Within LDA, monoclinic intermetallic CaFe$_{3}$Al$_{9}$ (C2/m) (compare: mixture) is found to have a LDA equilibrium volume of 14.34 Å³/atom, an E$_{f}$ (LDA) of -0.333 eV atom⁻¹ and a maximum atomic moment m$_{max}$ within the LDA of 1.17 μ_B.
Within LDA, orthorhombic zirconium iron nitride (Zr$_{4}$FeN$_{2}$) (Cmcm) (compare: mixture) is found to have a LDA equilibrium volume of 14.26 Å³/atom, an E$_{f}$ (LDA) of -1.326 eV atom⁻¹ and a maximum atomic moment m$_{max}$ within the LDA of 0.00 μ_B.
Within LDA, tetragonal intermetallic LaZn$_{2}$Al$_{2}$ (I4/mmm) (compare: elements) is found to have a LDA equilibrium volume of 18.71 Å³/atom and an E$_{f}$ (LDA) of -0.469 eV atom⁻¹. Experiment gives it a volume of 20.29 Å³/atom (diffraction).
rock-salt TiN (compare: elements) was studied in LDA, where its LDA equilibrium volume equals 9.07 Å³/atom and its E$_{f}$ (LDA) equals -2.147 eV atom⁻¹. Experiment gives it a volume of 9.51 Å³/atom (diffraction) and a formation enthalpy of -338 kJ/mol (fcc).